As measured, Cu3PSe4 (Pmn21) has a volume of 20.39 Å³/atom (diffraction). According to r²SCAN+rVV10, Cu3PSe4 (space group Pmn21) has a volume of 20.1 Å³ per atom.

At the r²SCAN+U level, triclinic Mo₁₅CrCa₁₆O₄₈ (space group P1̄) shows a volume of 11.9 Å³ per atom.

At the r²SCAN+rVV10 level, tetragonal LaPbO₂Cl (space group I4mm) shows a volume of 20.2 Å³ per atom.

According to r2SCAN, TiTa5C4 (space group C2/m) has a volume of 12.6 Å³ per atom.

In the lab, Cu10Sn3 (P63/m) shows a volume of 14.02 Å³/atom (diffraction). At the r2SCAN level, Cu10Sn3 (space group P63/m) shows a volume of 13.8 Å³ per atom.

Experiment gives U (Cmcm) a volume of 20.75 Å³/atom (diffraction). According to r2SCAN, orthorhombic U has a volume of 19.6 Å³ per atom.

At the r2SCAN level, triclinic GaIn₅Mg₄ (space group P1̄) shows a volume of 22.6 Å³ per atom.

At the r2SCAN level, tetragonal IrCsO₄ (space group I4₁/a) shows a volume of 21.5 Å³ per atom.

According to r²SCAN+rVV10, tetragonal Cu₆Ca₂P₅ (space group I4/mmm) has a volume of 14.8 Å³ per atom.

At the HSE06 level, rhombohedral Cr₂Ba₃S₆ (space group R3̄c) shows a volume of 23.7 Å³ per atom.

According to r²SCANh, monoclinic Zn₁₆CdMg₇S₂₄ (space group Pm) has a volume of 20.7 Å³ per atom.

At the r²SCAN+rVV10 level, tetragonal Zr₄CaBa₃O₁₂ (space group I4mm) shows a volume of 14.4 Å³ per atom.